DFT results

scheelite CaWO4, uniaxial [001] strain of +3%, laterally clamped
functional: DD-RSH-CAM
computed VBM–CBM gap: 7.6 eV

Hf3NbTa4Ge4 (Amm2, No. 38)
functional: rev-vdW-DF2
computed VBM–CBM gap: 0.0 eV

Au2InAlS2Se2 (C2, No. 5), (010) biaxial strain, ε∥ = -3%, ε⊥ = 0
functional: r²SCANh
computed VBM–CBM gap: 2.7 eV

Ti3WSSe7 (Pm)
functional: LDA
computed VBM–CBM gap: 0.0 eV

LaAlH6 (Fm-3m, No. 225)
functional: PBEsol+SOC
computed VBM–CBM gap: 1.8 eV

ZrAg3 (P6_3/mmc, No. 194)
functional: r2SCAN
computed VBM–CBM gap: 0.0 eV

MgWS4 (C2/c, No. 15)
functional: HSE12
computed VBM–CBM gap: 1.5 eV

HfZr2Co3Zn3In3 (Imm2), +0.5% biaxial strain in the (001) plane
functional: PBEsol
computed VBM–CBM gap: 0.0 eV

SnPtS2Se2 (P-3m1, No. 164)
functional: LDA
remark: doubtful: the gap is so narrow that the bands may be crossed or inverted
computed VBM–CBM gap: 0.1 eV

CaLaTi2O6 (R32)
functional: HSE06
computed VBM–CBM gap: 0.0 eV

Pt3TeSSe4 (P3m1), +1% biaxial strain in the (0001) plane
functional: MS0
computed VBM–CBM gap: 0.0 eV

Cu2InGa (P4/mmm), on the lattice of Ir2InGa
functional: PBEsol
computed VBM–CBM gap: 0.0 eV

MgBeZn2S4 (R3m, No. 160)
functional: HSE06
computed VBM–CBM gap: 3.9 eV

AgP2 (P2_1/c, No. 14)
functional: HSE06
computed VBM–CBM gap: 1.2 eV

Sr2BaAl (P4mm, No. 99)
functional: r²SCAN+SOC
computed VBM–CBM gap: 0.0 eV

Re3S5Se (P3m1)
functional: HSE06+D3(BJ)
computed VBM–CBM gap: 0.0 eV

In3BSbAs3 (R3m, No. 160)
functional: HSE06
remark: doubtful
computed VBM–CBM gap: 0.3 eV

Li3Ag3Sb2O8 (R3, No. 146)
functional: HSE06
computed VBM–CBM gap: 1.4 eV

Ir5Cd (P4/mmm), on the lattice of Pt5Cd
functional: HSE06
computed VBM–CBM gap: 0.0 eV

Sc2InN3 (C2/m, No. 12)
functional: M06-HF
computed VBM–CBM gap: 7.6 eV

ω-Ti, uniaxially strained by -1.5% along [0001]
functional: TASK
computed VBM–CBM gap: 0.0 eV
experiment: unstrained Ti (hexagonal): band gap = 0 eV (a metal, no gap)

W2Ta (Cmcm, No. 63), in the W2Mo lattice
functional: LAK
computed VBM–CBM gap: 0.0 eV

Ge3Sn (P-3m1, No. 164)
functional: HSE06
computed VBM–CBM gap: 0.0 eV

NaAg2BiBr6 (R3, No. 146)
functional: GW (G₀W₀@r²SCAN)
computed VBM–CBM gap: 3.9 eV

HfSi2C3 (Pmm2)
functional: HSE06
computed VBM–CBM gap: 1.1 eV

Li6OTe2 (P-3m1)
functional: evGW0@r²SCAN
computed VBM–CBM gap: 2.8 eV

SrPb2Bi (P4/mmm), +1.6% biaxial strain in the (110) plane
functional: sX-LDA
computed VBM–CBM gap: 0.0 eV

CaZn2P2 (P-3m1, No. 164), uniaxially strained by +4.5% along [11-20]
functional: PBEsol
computed VBM–CBM gap: 0.2 eV

K2SeS (P63mc), +1.5% biaxial strain in the (0001) plane
functional: HSE06
computed VBM–CBM gap: 2.2 eV

FrCsAg2Te2 (P-3m1, No. 164)
functional: r²SCANh
computed VBM–CBM gap: 1.4 eV

MgCu2GeTe4 (I-42m, No. 121), P = 2 GPa
functional: HISS
computed VBM–CBM gap: 1.3 eV

Pb2SeS (C2/m, No. 12)
functional: HSE06
computed VBM–CBM gap: 0.8 eV
experiment: PbS0.5Se0.5 (alloy, Fm-3m): band gap = 0.33 eV (300 K)